rev-vdW-DF2 gives GaSe (P63/mmc) a calculated band gap of 0.00 eV. Experiment gives GaSe (hexagonal layered, P-6m2) a band gap of 2.01 eV (300 K, photoluminescence). DFT-LDA predicts that β′-AgZn (Pm$\bar{3}$m) has an elastic constant C44 of 69.62 GPa and a Poisson's ratio (Hill average) of 0.395. Experiment gives it a C44 of 54.8 GPa (ultrasonic pulse-echo data of Matsuo 1980). DFT (PBE) gives BC$_{3}$Co$_{3}$Ho (P6$_{3}$/m) a volume of 10.3 Å³ per atom. DFT (PBEsol) gives ordered In$_{2}$CTe$_{0.5}$Se$_{0.5}$ (R3m) a lattice constant a of 3.904 Å, a lattice constant c of 84.32 Å, a density of 6.175 g/cm³ and a mean distance to the nearest neighbour of 2.333 Å. HSE06@PBE gives Si6GeC5 (P31m) (-2% biaxial strain in the (0001) plane) a calculated smallest direct gap of 2.024 eV. DFT-LDA predicts that a sheet of W2Te3S (remark: doubtful) has an ionization energy of 5.24 eV. DFT (PBE) predicts that spinel CoO$_{4}$Rh$_{2}$ has a largest spin moment on one atom of 2.253 μB. In the lab, CoO4Rh2 (Fd-3m) shows an ordered moment of 3.11 μB (cubic spinel, for Co, 4 K, neutron powder diffraction). DFT (PBE) gives ordered In$_{0.5}$Ga$_{0.5}$P$_{0.5}$As$_{0.5}$ (R3m) (+1.5% (0001) biaxial strain) a lowest optical phonon at the zone centre (negative if imaginary) of 55.93 cm⁻¹. DFT-LDA predicts that MnPtGa (P63/mmc) has a lattice constant a of 4.260 Å, a lattice constant c of 5.252 Å, a density of 12.87 g/cm³, a mean distance to the nearest neighbour of 2.515 Å, a shortest distance from Mn to its first shell of neighbours of 2.626 Å and a longest distance from Mn to its first shell of neighbours of 2.788 Å. Measurements on MnPtGa (P63/mmc) find a = 4.331, c = 5.574 Å (300 K, neutron powder diffraction). HSE06@PBE predicts that tetragonal O$_{3}$W (P4/ncc) has a calculated smallest direct gap of 2.637 eV. In experiments on O3W (P21/c), the smallest direct gap is 3.5 eV (direct optical gap, photoelectrochemical). DFT (PBE) gives the tungsten nitride WN (P6$_{3}$/mmc) a bulk modulus of 365 GPa. In experiments on WN (P-6m2), the bulk modulus is 342 GPa (powder, hydrostatic volume compression). DFT (PBE) predicts that the cerium tin oxide Ce$_{3}$SnO$_{8}$ (P4/mmm) has a formation energy of -2.89 eV per atom.